{"compound": "Cu2Ta4O11", "space_group": "P21", "method": "r2SCAN+U", "volume [Å³ per atom]": 12}
{"compound": "TiNbTe3", "space_group": "No. 8", "system": "NM calculation", "method": "r2SCAN+D4", "volume [Å³ per atom]": 26}
{"compound": "copper titanate", "space_group": "No. 2", "method": "HSEsol", "volume [Å³ per atom]": 10}
{"compound": "Ga6Se5S4", "space_group": "No. 59", "method": "HSE06+D3", "volume [Å³ per atom]": 23}
{"compound": "Ba4NiFeRe2O12", "space_group": "No. 166", "method": "DFT-r2SCAN", "volume [Å³ per atom]": 13}
{"compound": "Tb2BeGe2", "space_group": "No. 127", "method": "DFT-r2SCAN", "volume [Å³ per atom]": 20}
{"compound": "BWO", "space_group": "No. 60", "measured": "Bi2WO6 (Pca21): volume = 13.53 Å³/atom (296 K, diffraction)", "method": "DFT-r2SCAN", "volume [Å³ per atom]": 14}
{"compound": "KLiLaTaO5", "space_group": "No. 129", "method": "DFT-r2SCAN", "volume [Å³ per atom]": 14}
{"compound": "Ca2ThGeMo2O12", "space_group": "No. 88", "method": "DFT-HSE06", "volume [Å³ per atom]": 13}
{"compound": "YBi2Te4", "space_group": "No. 166", "method": "rev-vdW-DF2", "volume [Å³ per atom]": 35}
{"compound": "AlZr4S8", "space_group": "No. 216", "method": "r2SCAN+rVV10", "volume [Å³ per atom]": 21}
{"compound": "Mn4Fe", "space_group": "No. 198", "method": "DFT-r2SCAN", "volume [Å³ per atom]": 14}